Q: What does PBEsol give for Re substituting for Si in Co2FeSi (Fm-3m) (1 in 8)?
A: The substitution energy is 2.03 eV.

Task: estimate the r²SCAN+rVV10 result for a neutral N$_\text{P}$ center (site 1 of 2) in In$_2$Al$_2$NP$_3$ (Pmm2) (32-atom cell, from the pure elements).
Answer: formation energy 0.01 eV

Q: What does r2SCAN give for a Ge$_\text{Cd}$ center in wurtz-stannite Ag$_2$CdSiS$_4$ (1 in 4)?
A: The calculated widest gap near the Fermi level is 1.775 eV and the calculated gap between filled and empty levels is 1.775 eV.
Experiment gives undoped Ag2CdSiS4 (Pmn21) a band gap of 2.56 eV (powder, diffuse reflectance).

Task: estimate the SOGGA result for the (110) face of Co$_2$Pd$_2$Ni$_3$ (Imm2) (10.4 Å film).
Answer: calculated band gap 0.00 eV

Task: estimate the HSE06 result for an Al-for-Zn substitution (Al_Zn) in ZnPdHf2Ge2 (#26) (sublattice concentration 1/4).
Answer: density of states within about 0.4 eV of the Fermi level 0.410 states/eV per atom

Q: What does r2SCAN give for a neutral B$_\text{i}$ center in Hf$_3$C$_2$Si (P6$_3$/mmc) (36-atom cell)?
A: The largest shift of a host atom is 0.149 Å.

Task: estimate the r2SCAN result for a (11$\bar{2}$0)-oriented film of LaRhGe (about 8 Å thick (on the ordered crystal's own axes), with Pb for the outermost Ge).
Answer: work function 3.89 eV

Task: estimate the r²SCAN+SOC result for a neutral Al$_\text{i}$ center in ordered ScGa$_{2.5}$Al$_{0.5}$ (Pbam) (32-atom cell, from the pure elements) (remark: doubtful: it includes the strain energy of another functional's geometry).
Answer: formation energy 2.18 eV